DFT results

- Ni$_3$Hf in Pm-3m, No. 221: HSE (remark: without LO-TO splitting) highest zone-center phonon frequency 240 cm⁻¹
- AlCo$_3$ in Fm-3m, No. 225: GGA-PBEsol (remark: without LO-TO splitting) highest zone-center phonon frequency 361 cm⁻¹
- SnSi$_3$ in Cm, No. 8: SevenNet-0 (machine-learned potential) (remark: without LO-TO splitting) highest zone-center phonon frequency 425 cm⁻¹
- SnNi in P2$_1$3, No. 198: HSE (remark: without LO-TO splitting) highest zone-center phonon frequency 195 cm⁻¹
- double perovskite barium zinc tungstate: PET-OMAD-S (machine-learned potential) (remark: without LO-TO splitting) highest zone-center phonon frequency 803 cm⁻¹ [expt.: highest zone-centre phonon = 822 cm⁻¹ (powder, Raman)]
- Zn$_4$HgSSe$_4$ in R3m, No. 160: r²SCAN (remark: without LO-TO splitting) highest zone-center phonon frequency 317 cm⁻¹
- IrLaC$_2$ in Cmcm, No. 63: PET-OMat-S (machine-learned potential) (remark: without LO-TO splitting) highest zone-center phonon frequency 1268 cm⁻¹
- InBPAs in P3m1, No. 156: r²SCAN (remark: without LO-TO splitting) highest zone-center phonon frequency 697 cm⁻¹
- Na$_2$SiTeO$_6$ in R3, No. 146: SevenNet-0 (machine-learned potential) (remark: without LO-TO splitting) highest zone-center phonon frequency 700 cm⁻¹
- A15 V$_3$Ge: HSE12s (remark: without LO-TO splitting) highest zone-center phonon frequency 348 cm⁻¹
- Li$_2$H$_4$O$_2$BrI in Pmm2, No. 25, +0.5% uniaxial strain along [001]: r²SCAN (remark: without LO-TO splitting) highest zone-center phonon frequency 3601 cm⁻¹
- Th2N2Se in P-3m1, -2% uniaxial strain along [1-100]: GGA-PBEsol (remark: without LO-TO splitting) highest zone-center phonon frequency 480 cm⁻¹
- CrNbN in P4/nmm, No. 129: r²SCAN (remark: without LO-TO splitting) highest zone-center phonon frequency 573 cm⁻¹
- PdNb in P4/mmm, No. 123: DFT-LDA (remark: without LO-TO splitting) highest zone-center phonon frequency 210 cm⁻¹
- CsNa2InCl6 in R3: HISS (remark: without LO-TO splitting) highest zone-center phonon frequency 279 cm⁻¹
- MgLiH$_3$ in R3c, No. 161: r2SCAN+D3(BJ) (remark: without LO-TO splitting) highest zone-center phonon frequency 1456 cm⁻¹
- In$_3$AsS$_3$ in Cm, No. 8, +4.5% uniaxial strain along [001], other dimensions held: MACE-MPA-0+D3(BJ) (machine-learned potential) (remark: without LO-TO splitting) highest zone-center phonon frequency 325 cm⁻¹
- ZnKRbO$_2$ in I4mm, No. 107: DFT-LDA (remark: without LO-TO splitting) highest zone-center phonon frequency 773 cm⁻¹
- BiSrBS$_4$ in C2/m, No. 12, -1.2% biaxial strain in the (100) plane: r²SCAN (remark: without LO-TO splitting) highest zone-center phonon frequency 910 cm⁻¹
- ZnRh$_5$ in P4/mmm, No. 123, +2.4% biaxial strain in the (001) plane, other dimensions held: r²SCAN (remark: without LO-TO splitting) highest zone-center phonon frequency 212 cm⁻¹
- V$_2$Mo$_4$C$_3$ in P31m, No. 157: GGA-PBEsol (remark: without LO-TO splitting) highest zone-center phonon frequency 717 cm⁻¹
- SrAg2Al3 in P6/mmm, on the lattice of SrPd2Al3: GGA-PBEsol (remark: without LO-TO splitting) highest zone-center phonon frequency 380 cm⁻¹
- Ag$_2$RhTi in I4/mmm, No. 139, at 1.5 GPa: GGA-PBEsol (remark: without LO-TO splitting) highest zone-center phonon frequency 237 cm⁻¹
- Zr4PbGe in Imma: r²SCAN (remark: without LO-TO splitting) highest zone-center phonon frequency 253 cm⁻¹
- anti-rutile dititanium nitride, +1.5% uniaxial strain along [110], other dimensions held: r²SCAN (remark: without LO-TO splitting) highest zone-center phonon frequency 634 cm⁻¹
- BaZn2AgSi in I4mm: PET-OMAD-S (machine-learned potential) (remark: without LO-TO splitting) highest zone-center phonon frequency 253 cm⁻¹
- ScFrTe$_2$ in P6$_3$/mmc, No. 194: GGA-PBEsol (remark: without LO-TO splitting) highest zone-center phonon frequency 239 cm⁻¹
- GaMo$_2$C in R3m, No. 160: PET-OMat-S (machine-learned potential) (remark: without LO-TO splitting) highest zone-center phonon frequency 593 cm⁻¹
- Al$_4$AuMg in C2/m, No. 12: MACE-MPA-0 (machine-learned potential) (remark: without LO-TO splitting) highest zone-center phonon frequency 276 cm⁻¹
- SrCs$_2$I$_3$Cl in Immm, No. 71, on the lattice of Cs2CaI3Cl: GGA-PBEsol (remark: without LO-TO splitting) highest zone-center phonon frequency 324 cm⁻¹
- Ba3Bi2O8 in R-3m: GGA-PBEsol (remark: without LO-TO splitting) highest zone-center phonon frequency 669 cm⁻¹
- A-type gadolinium sesquioxide, -1.2% biaxial strain in the (10-10) plane: PET-OMat-S (machine-learned potential) (remark: without LO-TO splitting) highest zone-center phonon frequency 465 cm⁻¹ [expt.: unstrained Gd2O3 (Ia-3): highest zone-centre phonon = 569 cm⁻¹ (powder, Raman)]